Calculated properties

Compound & Space group & System & Method & Remark & Result & lab value \\
\hline
hexagonal Ni₃GaTeSe & P6₃mc, #186 & - & r2SCAN meta-GGA & the magnetic order is undecided & maximum atomic magnetic moment μ_max 0.17 μ_B; magnetization 0.00 T; absolute value of the spin polarization at EF 0.00 %; energy gain of the FM state over the most stable alternative spin configuration -1 meV per magnetic atom & - \\
rhombohedral NiPd(BO₃)₂ & R3̄, #148 & (011̄2) surface & r²SCAN+U & - & surface energy 1.2 J m-2 & - \\
sillimanite (Al₂SiO₅) & Pnma, #62 & - & r2SCAN meta-GGA & - & E_f -3.2 eV atom⁻¹ & formation enthalpy = -2587.8 kJ/mol (sillimanite, 298 K, adjusted within uncertainties for consistency among polymorphs, calorimetry and phase equilibria) \\
orthorhombic Re₂SeS₃ & Imm2, #44 & - & HSE06 hybrid DFT & - & calculated direct gap Eg^dir 1.62 eV & - \\
rhombohedral Sc₄TiTaMo₄C₁₀ & R3̄m, #166 & (101̄4) surface & r2SCAN meta-GGA & - & E_vac − EF 3.8 eV & - \\
A-gadolinia & - & - & HSE06 hybrid DFT & - & calculated direct gap Eg^dir 5.83 eV; calculated fundamental gap including spin–orbit effects 5.55 eV; mass per unit volume 8.47 g cm⁻³; energy above the convex hull of competing phases 49 meV/atom & Gd2O3 (C2/m): optical gap = 5.1 eV (roughly, at an unstated temperature, by electron energy-loss spectroscopy, on a thinned polycrystal); Gd2O3 (bixbyite, Ia-3): band gap = 5.3 eV; Gd2O3 (cubic D5_3, Ia-3): density = 7.407 g/cm³ \\
tetragonal Mg₂HfIr₂Au & P4/mmm, #123 & - & DFT (PBEsol) & - & calculated electronic band gap 0.0 eV & - \\
orthorhombic sodium disilicate & Pbcn, #60 & - & r2SCAN meta-GGA & - & net magnetization 0.0 Bohr magnetons per atom & - \\
orthorhombic Cs₆AuCd & Amm2, #38 & (012) surface & r²SCAN+rVV10 & - & surface energy 0.1 J m-2 & - \\
tetragonal LiBiTe₂ & I4₁/amd, #141 & - & r2SCAN meta-GGA & - & optical permittivity ε_opt 38.52 & - \\
orthorhombic VCrAlB₂ & Cmcm, #63 & - & DFT (PBEsol) & - & net magnetization 0.0 Bohr magnetons per atom & - \\
hexagonal tungsten carbide & P6̄m2, #187 & - & the Boltzmann equation for a metal (on r²SCAN's electron-phonon coupling, with PBEsol's spin-orbit correction) & - & electron mean free path λ at room temperature (r2SCAN, with any SOC correction) 23.6 nm; ρph(300 K) 15.07 μΩ cm; r2SCAN square-wire resistivity ρ (w = 8 nm, T = 300 K, any SOC correction included) 44.6 μΩ cm; electron transport relaxation time τtr at room temperature (Drude model, r2SCAN, incl. any SOC correction) 39.5 fs; resistivity along the most resistive direction divided by that along the least resistive (r²SCAN, any spin-orbit correction included) 1.07; electrical resistivity due to phonon scattering at room temperature in the direction of highest conductivity (r²SCAN plus any spin-orbit coupling correction) 14.41 μΩ cm & resistivity = 19.2 μΩ cm (printed as conductivity) \\
tetragonal BiGa₂O₆ & P4₂/mnm, #136 & - & r2SCAN meta-GGA & - & compression modulus 183 GPa & - \\
tetragonal CaZn₁₀In & I4₁/amd, #141 & (100) surface & r2SCAN meta-GGA & perhaps lowered by a distortion & surface energy 0.9 J m-2 & - \\
monoclinic Rb₃ReO₅ & P2/c, #13 & - & r²SCAN0 & - & net magnetization 0.0 Bohr magnetons per atom & - \\
scheelite-type LuVO4 & I41/a & - & r2SCAN meta-GGA & - & phonon thermal conductivity κph in the direction where it is highest, from the Boltzmann equation with r2SCAN at room temperature 6.74 W/mK & - \\
tetragonal NaBa₂Nb₄O₁₂ & P4/mmm, #123 & - & r2SCAN meta-GGA & - & spin polarization of the current (negative for minority spin) 0.00 %; minimum plasma energy ħω_p over all directions 2.87 eV; intraband plasma frequency maximised over crystal directions 2.90 eV; resistivity × mean free path (ρλ) 30.4 10⁻¹⁶ Ω m²; product of bulk resistivity and mean free path along the most favourable axis 30.0 10⁻¹⁶ Ω m²; resistivity times electron mean free path along the axis where the product is largest 30.6 10⁻¹⁶ Ω m² & - \\
orthorhombic tellurium dioxide & Pbcn, #60 & (120) surface & r2SCAN meta-GGA & - & surface energy 0.2 J m-2 & - \\
CaTaNbO6 & Pna21 & - & HSE06 hybrid DFT & - & calculated direct gap Eg^dir 4.86 eV; calculated fundamental gap including spin–orbit effects 4.83 eV & - \\
orthorhombic Zr₃SnO₈ & Pmmm, #47 & - & a calculation of effective masses (r²SCAN on HSE06's structure, without spin-orbit coupling) & - & conduction-band density of states effective mass 0.45 m0; m*_DOS,h 1.86 m0; mean hole effective mass mh* 1.89 m0; smallest splitting between the lowest and next conduction bands near the conduction band minimum 1.07 eV; smallest principal value of the conduction-band effective mass tensor 0.42 m0; maximum directional electron effective mass 0.59 m0 & - \\
FeBe4Ge & F-43m & - & r2SCAN meta-GGA & - & mass per unit volume 5.23 g cm⁻³; energy above the convex hull of competing phases 138 meV/atom; E_coh per atom 3.94 eV atom⁻¹; Fermi-level density of states 0.04 per eV per atom & - \\
hexagonal Ti₃SiB₄ & P6̄m2, #187 & - & DFT (PBEsol) & - & shear modulus of elasticity 190 GPa; Young's modulus E 440 GPa & - \\
La3Ac4Te8 & I4/mmm & - & r²SCAN+rVV10 & - & net magnetization 0.0 Bohr magnetons per atom & - \\
r-BN & R3m & carriers: holes & a thermal average over PBEsol's bands (fitted to HSE06's) & - & hole conductivity effective mass (HSE06 bands) 0.906 m0 & - \\
CuTeSeBr & P21/c & (001) surface & r²SCAN+rVV10 & - & surface energy 0.2 J m-2 & - \\
hexagonal Sc₄Mo₅C₉ & P6₃/mmc, #194 & - & r2SCAN meta-GGA & - & net magnetization 0.0 Bohr magnetons per atom & - \\
Ta2Ni3Si & P63/mmc & (21-30) surface & r2SCAN meta-GGA & - & surface energy 2.8 J m-2 & - \\
triclinic Bi₁₂WMo₃Te₂O₃₆ & P1, #1 & - & HSE06 hybrid DFT & - & calculated electronic band gap 3.0 eV & - \\
tetragonal aluminum niobate & I4₁md, #109 & - & DD-RSH-CAM with spin-orbit coupling & - & offset of the lowest direct gap above the band gap calculated with DD-RSH-CAM 0.00 eV & - \\
Sc2ZrRu3 & Cmmm & - & Meep, on r²SCAN & - & wire-grid PER at 365 nm 51.7 dB; pass-axis transmittance of the wire grid at 365 nm 60 % & - \\
monoclinic CsHg₂Cl₅ & P2₁/m, #11 & (001) surface & r²SCAN+rVV10 & - & surface energy 0.2 J m-2 & - \\
monoclinic BaMg₃GeN₄ & Cm, #8 & - & r²SCAN with the gap of HSE06, with independent particles & - & extinction coefficient k of the film at 193 nm 1.21; film RI at 193 nm 2.36 & - \\